First-principles data

Formula; Symmetry; Case; Functional; Result; experiment
MgO; P42/mnm; Fe substituting for Mg, 1 in 16; DFT (LDA); "lattice constant a 5.442 Å; lattice constant c 3.249 Å; mean distance from the doped site to its 4 nearest neighbours 1.974 Å; change in volume per atom 0.062 %"; -
TbYFe₄; F-43m; Hf-for-Y substitution, 1 of 4 replaced; DFT-PBEsol; "lattice constant a 7.062 Å; mean distance from the doped site to its 16 nearest neighbours 2.920 Å; change in volume per atom -1.331 %"; -
In6Se5S; Cm; -; r2SCAN+D3(BJ); "lattice constant a 20.76 Å; lattice constant b 3.998 Å; lattice constant c 8.709 Å; density 5.316 g/cm³; mean distance to the nearest neighbour 2.614 Å; β of the conventional cell 105.4 °"; -
TaRuNiAl; P4mm; -; DFT-PBEsol; "lattice constant a 2.992 Å; lattice constant c 6.151 Å; density 11.09 g/cm³; mean distance to the nearest neighbour 2.575 Å; shortest distance between two atoms 2.518 Å"; -
alpha-LiIO₃; -; -; DFT-PBEsol; "lattice constant a 5.404 Å; lattice constant c 5.061 Å"; a = 5.478, c = 5.17 Å (diffraction)
ordered W₀.₂₅Mo₀.₇₅Se₀.₂₅Te₁.₇₅; P3m1; As-for-Te substitution (site 5 of 7), 1 of 28 replaced; r2SCAN+rVV10; "lattice constant a 3.505 Å; lattice constant c 27.99 Å; mean distance from the doped site to its 3 nearest neighbours 2.528 Å; change in volume per atom -0.717 %"; -
Ni₆PSn₂; P-62m; -; DFT-PBE; "lattice constant a 6.513 Å; lattice constant c 3.308 Å; density 8.480 g/cm³; mean distance to the nearest neighbour 2.342 Å; mean distance from Sn to its 9 nearest neighbours 2.634 Å"; -
ordered In₀.₅Al₀.₅Sb; R3m; S-for-Sb substitution (next to 3 Al and 1 In), 1 of 14 replaced; DFT-PBEsol; "lattice constant a 4.453 Å; lattice constant c 21.95 Å; mean distance from the doped site to its 4 nearest neighbours 2.577 Å; change in volume per atom -1.406 %"; -
NbCo₂; Fd-3m; Pt-for-Co substitution, 1 of 16 replaced; DFT-PBEsol; "lattice constant a 6.684 Å; mean distance from the doped site to its 6 nearest neighbours 2.442 Å; change in volume per atom 2.154 %"; -
ordered Al₁.₅Ga₀.₅O₃; R3; Sc-for-Al substitution (site 3 of 3), 1 of 12 replaced; DFT-PBEsol; "lattice constant a 4.865 Å; lattice constant c 13.24 Å; mean distance from the doped site to its 6 nearest neighbours 2.065 Å; change in volume per atom 2.258 %"; -
ordered Hf₁.₅Zr₁.₅N₂O₃; Cm; -; DFT-r2SCAN; "lattice constant a 10.53 Å; lattice constant b 4.045 Å; lattice constant c 10.60 Å"; -
BiSb₃Te₆; P1; -; r2SCAN+D3(BJ); "lattice constant a 4.305 Å; lattice constant b 7.463 Å; lattice constant c 10.72 Å"; -
TiSn2S6; P-3m1; V substituting for Ti, 1 in 4; PBE+D3(BJ); "lattice constant a 3.570 Å; lattice constant c 17.13 Å; mean distance from the doped site to its 6 nearest neighbours 2.422 Å; change in volume per atom -0.942 %"; -
Li₄La₂TlIn; R-3m; Si-for-Tl substitution, 1 of 4 replaced; DFT-PBE; "lattice constant a 5.001 Å; lattice constant c 24.51 Å; mean distance from the doped site to its 8 nearest neighbours 3.021 Å; change in volume per atom -2.321 %"; -
Ti2HgSn; Pmmm; Bi substituting for Sn, 25% Bi; DFT-PBEsol; "lattice constant a 3.020 Å; lattice constant b 4.114 Å; lattice constant c 5.956 Å; mean distance from the doped site to its 12 nearest neighbours 3.002 Å; change in volume per atom 1.657 %"; -
V₂FePd; P4/mmm; -; DFT-PBE; "lattice constant a 2.702 Å; lattice constant c 7.116 Å; density 8.441 g/cm³; mean distance to the nearest neighbour 2.529 Å; shortest distance between two atoms 2.472 Å"; -
ordered Sn₀.₂₅Si₀.₂₅Ge₀.₅; P6₃mc; -; DFT-PBEsol; "lattice constant a 4.123 Å; lattice constant c 13.55 Å; density 4.861 g/cm³; mean distance to the nearest neighbour 2.479 Å; shortest distance between two atoms other than H 2.426 Å"; -
ordered Ga₀.₅Sc₀.₅N; P4/mmm; -; DFT-PBE; "lattice constant a 3.120 Å; lattice constant c 4.448 Å; density 5.470 g/cm³; mean distance to the nearest neighbour 2.207 Å; mean distance from N to its 6 nearest neighbours 2.212 Å"; -
Ti; -; (0001) film, about 12 Å thick; DFT-PBEsol; "lattice constant a 4.513 Å; mean distance to the nearest neighbour 2.632 Å; height between the outermost atoms 10.92 Å"; -
Zr₂CN; P4/mmm; Sc-for-Zr substitution (next to 2 C and 4 N), 1 of 16 replaced; DFT-PBEsol; "lattice constant a 3.259 Å; lattice constant c 4.602 Å; mean distance from the doped site to its 6 nearest neighbours 2.304 Å; change in volume per atom -0.245 %"; -
cochromite (CoCr₂O₄); -; -; DFT-PBEsol; lattice constant a 8.290 Å; a = 8.332 Å (spinel, X-ray diffraction)
CaHfNi10; P6/mmm; Cd substituting for Ni (site 1 of 3), 10% Cd; DFT-PBEsol; "lattice constant a 4.806 Å; lattice constant c 8.022 Å; mean distance from the doped site to its 6 nearest neighbours 2.539 Å; change in volume per atom 6.314 %"; -
CdI2-type HfSe₂; -; Bi-for-Se substitution, 1 of 18 replaced; r2SCAN+D3(BJ); "lattice constant a 3.739 Å; lattice constant c 6.348 Å; mean distance from the doped site to its 3 nearest neighbours 3.003 Å; change in volume per atom 1.280 %"; -
marcasite FeS2; Pnnm; Co substituting for Fe, 1 in 8; DFT-PBEsol; "lattice constant a 4.383 Å; lattice constant b 5.338 Å; lattice constant c 3.352 Å; mean distance from the doped site to its 6 nearest neighbours 2.227 Å; change in volume per atom 0.674 %"; -
CuInSSe; Cc; -; DFT-PBE; "lattice constant a 8.091 Å; lattice constant b 8.098 Å; lattice constant c 7.034 Å; density 5.097 g/cm³; mean distance to the nearest neighbour 2.406 Å; β of the conventional cell 125.1 °"; -
ordered K₀.₅Li₀.₅NbO₃; C2; Ti-for-Nb substitution (site 1 of 2), 1 of 6 replaced; DFT-r2SCAN; "lattice constant a 5.298 Å; lattice constant b 9.518 Å; lattice constant c 5.416 Å; mean distance from the doped site to its 6 nearest neighbours 1.951 Å; change in volume per atom -1.504 %"; -
In3Ga2As5; Cm; -; DFT-r2SCAN; "lattice constant a 7.251 Å; lattice constant b 21.04 Å; lattice constant c 4.190 Å"; -
Ba2NbTiO6; P4/mmm; Y substituting for Ba, 1 in 6; DFT-PBE; "lattice constant a 4.073 Å; lattice constant c 8.152 Å; mean distance from the doped site to its 12 nearest neighbours 2.818 Å; change in volume per atom -0.778 %"; -
ordered Cd₀.₅Hg₀.₅Te; P3m1; -; DFT-PBEsol; "lattice constant a 4.586 Å; lattice constant c 7.516 Å; density 6.892 g/cm³; mean distance to the nearest neighbour 2.809 Å; shortest distance between two atoms 2.804 Å"; -
SiP; -; two-dimensional (2D) nanosheet; DFT-PBEsol; "lattice constant a 3.506 Å; lattice constant b 20.34 Å; height between the outermost atoms 4.753 Å"; -
ScInGa2O6; P-3m1; -; DFT-PBEsol; "lattice constant a 3.308 Å; lattice constant c 11.87 Å"; -
ordered Mg₀.₅Zn₀.₅O; Cm; -; DFT-r2SCAN; "lattice constant a 5.633 Å; lattice constant b 9.757 Å; lattice constant c 5.161 Å"; -